Formula, Symmetry, System, expt., Theory, Remark, Volume [Å³/atom]
NpRh2Ge2, I4/mmm, +1.5% uniaxial strain along [001], -, BEEF-vdW, doubtful: the cell isn't fully relaxed, 18
Ni12InSi3, P4/mmm, -, -, HSE06 hybrid DFT, -, 11
beta-acetonitrile (C2H3N), Cmc21, at 2 GPa, "C2H3N (Cmc21) at ambient pressure: volume 10.74 Å³/atom (206 K, diffraction)", r2SCAN+D4, -, 9
As2Sb2Se3Te3, Pm, -, -, SG4, -, 26
Y2ZnIn, "Amm2, no. 38", -, -, r2SCAN meta-GGA, -, 26
IrNi6Ag, P4/mmm, -, -, HSE06 hybrid DFT, -, 12
Y2MnPt4As3, "P-4m2, no. 115", -, -, SevenNet-l3i5 (machine-learned potential), -, 19
Ca2TiO4, "P4_122, no. 91", under uniaxial strain of +1% in the [001] direction, -, PET-OMAD-S (machine-learned potential), -, 13
full-Heusler FeCo2Ge, -, "(001) biaxial strain, ε = +2%", -, CHGNet 0.3.0 (machine-learned potential), -, 12
YPd5Al4, P4/mmm, +0.75% uniaxial strain along [100], -, HSE06 hybrid DFT, -, 15
RhPd, "I4_1/amd, no. 141", under uniaxial strain of +2% in the [001] direction, -, PET-OMat-S (machine-learned potential), -, 15
HgIn4As4Se, "R3m, no. 160", -, -, SOGGA, -, 28
C12H8N2Te4, "P-1, no. 2", -, -, rVV10, -, 13
ZrTa5B6, "C2/m, no. 12", "(001) biaxial strain, ε = -2%", -, SG4, -, 12
Fe6SiGe, P4/mmm, no spin, -, DFT (PBEsol), -, 10
MgBi2O6, Cmmm, -, -, DFT (PBEsol), -, 13
Sn3Hg3S2Te4, Pm, -, -, MACE-MPA-0 (machine-learned potential), -, 30
Cu2TlAlSe4, Fmm2, -, -, DFT (PBEsol), -, 23
calcium pyroniobate, "C2/m, no. 12", "(001) biaxial strain, ε = +1%", unstrained Ca2Nb2O7 (Pna21): volume 12.72 Å³/atom (diffraction), MACE-MPA-0 (machine-learned potential), -, 17
K2LiScBr6, "P4/mcc, no. 124", -, -, DFT-LDA, -, 27
W4Se5Te3, P3m1, -, -, rev-vdW-DF2, -, 22
HgZn2S2Se, "R3m, no. 160", -, -, PET-OMAD-S+D3(BJ) (machine-learned potential), -, 21
CsHI2, "I4/mcm, no. 140", under uniaxial strain of -0.5% in the [100] direction, -, DFT-LDA, -, 38
Cu2HgGeSeTe3, "Cm, no. 8", "(001) biaxial strain, ε = +1.2%", -, r2SCAN meta-GGA, -, 27
CoRu5Sn6, "C2/m, no. 12", "(001) biaxial strain, ε = +2.4%", -, r2SCAN meta-GGA, doubtful, 20
ordered Y2PTe0.25Se0.75, "Imm2, no. 44", -, -, r2SCAN meta-GGA, -, 24
kyanite (Al2SiO5), -, under uniaxial strain of -1.5% in the [010] direction, unstrained Al2SiO5 (P-1): volume 9.17 Å³/atom (diffraction), PET-OMat-S (machine-learned potential), -, 9
Ga5N2P2As, "C2, no. 5", C2 atomic arrangement, -, r2SCAN meta-GGA, -, 17
Sr2La2NiW2O12, "R-3m, no. 166", P = 10 GPa, -, DFT (PBEsol), -, 12
In5N2Sb3, "Imm2, no. 44", under uniaxial strain of -0.8% in the [010] direction, -, r2SCAN meta-GGA, -, 24
In4Al3NSb6, "R3m, no. 160", -, -, r2SCAN meta-GGA, -, 30
TiPdSi, "P6_3mc, no. 186", -, -, HSE06 hybrid DFT, -, 15